Simulation summary

W5Mo3 (space group P2, No. 3), at 4 GPa by r2SCAN → electronic density of states near the Fermi level (within about 0.2 eV) 0.448 states/eV per atom
MoSSe (space group P-6m2, No. 187) by PBE+D3(BJ) → V/N 18 A^3/atom
Ni (space group Fm-3m), -2.25% uniaxial strain along [110] by RPBE → electronic density of states near the Fermi level (within about 0.2 eV) 1.715 states/eV per atom, average vF 2.748 10⁵ m/s, spin polarization around the Fermi energy -79.97 %, largest single-site spin moment (m_max) 0.675 μB, total energy per atom referenced to zero strain 4.838 meV per atom, tension-positive uniaxial stress -6.279 GPa [experiment: unstrained Ni (fcc, Fm-3m): ordered moment 0.6 μB (for Ni, 0 K, neutron diffraction)]
Mn3Ir2Al3 (space group P-6m2, No. 187) by SevenNet-0 (machine-learned potential) → G_Hill 41.96 GPa, aggregate Young's modulus Y (VRH) 114.7 GPa, second-order elastic constant C11 221.7 GPa, second-order elastic constant C12 144.4 GPa, second-order elastic constant C13 82.32 GPa, second-order elastic constant C33 228.6 GPa
Ag2Te (space group I4/mmm, No. 139) by PBE+D3 → V/N 25 A^3/atom [experiment: Ag2Te (P21/c): volume 22.58 Å³/atom (295 K, diffraction)]
Pb3HfZr2O9 (space group P3m1, No. 156), under biaxial strain of -1.5% in the (0001) plane by PBEsol → lowest zone-center optical phonon frequency (negative if imaginary) -38.85 cm^-1, mean high-frequency relative permittivity 6.022, n_avg (long-wavelength limit, mean over directions) 2.454, Δn (ne − no) -0.038
Y2O2Te (space group I4/mmm, No. 139), under biaxial strain of +2% in the (001) plane by PBEsol → strain perpendicular to the (001) plane -1.330 %
YGaN2 (space group P-4m2, No. 115), -0.75% uniaxial strain parallel to [001] by PBE → a 3.511 Å, unit cell dimension c 4.846 Å, density 5.190 g/cm3, mean nearest-neighbour (NN) spacing 2.090 Å, shortest center-to-vertex distance in the Ga coordination polyhedron 2.043 Å, longest center-to-vertex distance in the Ga coordination polyhedron 2.043 Å
Cu5S4Te (space group Cm) by PBEsol → mean Cu-site bond distance (CN = 4) 2.283 Å
TaVN2 (space group Imm2, No. 44) by PBE (remark: doubtful) → electronic density of states near the Fermi level (within about 0.2 eV) 0.089 states/eV per atom
ilmenite-type MnGeO3 (space group R-3, No. 148), -2.4% uniaxial strain parallel to [0001] by HSE06 → computed E_gap 3.4 eV
SiV2MoO10, two-dimensional (2D) nanosheet, +0.75% in-plane uniaxial strain perpendicular to the shortest lattice vector by PBEsol → CBM depth below vacuum 6.3 eV
Pb5SSe4 (space group Immm), +3.6% uniaxial strain along [001] by GFN1-xTB (tight binding) → total energy per atom referenced to zero strain 6.503 meV per atom, tension-positive uniaxial stress 2.387 GPa
Ruddlesden-Popper Ba2SnO4 (space group I4/mmm), +3% biaxial strain in the (110) plane by PBEsol (remark: without LO-TO splitting) → ω_max(Γ) 594 cm^-1
AlInSeTe2, two-dimensional (2D) nanosheet, with the lattice vectors of SbInSeTe2 by PW91 (remark: doubtful) → electron work function 5.4 eV
In5N2P2As (space group I-4m2, No. 119) by PBEsol → V/N 21 A^3/atom
Pb2GeSe3 (space group P-3m1, No. 164) by SCAN (remark: doubtful: the gap is so narrow that the bands may be inverted) → hole eff. mass (directional harmonic avg.) 0.084 m₀
TaTiS2Se2 (space group P-6m2, No. 187) by PBE+D3(BJ) → V/N 20 A^3/atom
Mn6InGeC2 (space group P4/mmm) by PBE → electronic density of states near the Fermi level (within about 0.2 eV) 0.764 states/eV per atom, spin polarization around the Fermi energy -43.57 %, largest single-site spin moment (m_max) 2.211 μB
Hf4RuN5 (space group I4/mmm, No. 139) by PET-MAD-S 1.6 (machine-learned potential) → ΔEf -1.5 eV/atom
HfWTi3C5 (space group R3m), -1.5% biaxial strain in the (0001) plane by r2SCAN → electronic density of states near the Fermi level (within about 0.2 eV) 0.186 states/eV per atom
ZnS (space group P3m1, No. 156) by PBEsol → hole eff. mass (directional harmonic avg.) 0.377 m₀ [experiment: ZnS (phase not stated): hole mass 0.58 m_e]
Zr4CP4 (space group I4/mmm), +1.5% biaxial strain in the (001) plane by PBEsol → strain perpendicular to the (001) plane -1.887 %
BaZrTi2O7 (space group Imma, No. 74) by r2SCAN → V/N 12 A^3/atom
SnMgO2 (space group P4mm, No. 99), at 2 GPa by PBE0@PBE → computed smallest valence-to-conduction band gap at the same k-point 3.487 eV
W2NbCrN4 (space group P3m1, No. 156), under biaxial strain of +1% in the (0001) plane by CHGNet 0.3.0 (machine-learned potential) → total energy per atom referenced to zero strain 2.655 meV per atom, mean in-plane stress σ∥ (positive = tensile) 4.044 GPa
orthorhombic NbPO5 (space group Pnma), +2% uniaxial strain along [100] by PBEsol → total energy per atom referenced to zero strain 3.101 meV per atom, tension-positive uniaxial stress 3.566 GPa
infinite-layer CaCuO2 by MACE-MPA-0 (machine-learned potential) → lowest zone-center optical phonon frequency (negative if imaginary) 104.7 cm^-1
La2AgInSb4 (space group P-4m2, No. 115), at 3 GPa by PET-MAD-S 1.6 (machine-learned potential) → V/N 27 A^3/atom
SnPtS4, sheet, +0.5% biaxial strain in its plane by PBE → mean nearest-neighbour (NN) spacing 2.443 Å, geometric thickness (center to center of the outermost atoms) 2.795 Å, shortest center-to-vertex distance in the S coordination polyhedron 2.411 Å, longest center-to-vertex distance in the S coordination polyhedron 2.592 Å
ZrSiC2 (space group P3m1, No. 156) by WC → computed E_gap 0.6 eV
CuZnO2 (space group P3m1), on the lattice of CdZnO2 by PBE (remark: doubtful: a control may not isolate what it is meant to, or may not be quite as described) → net magnetization 0.2 μB per atom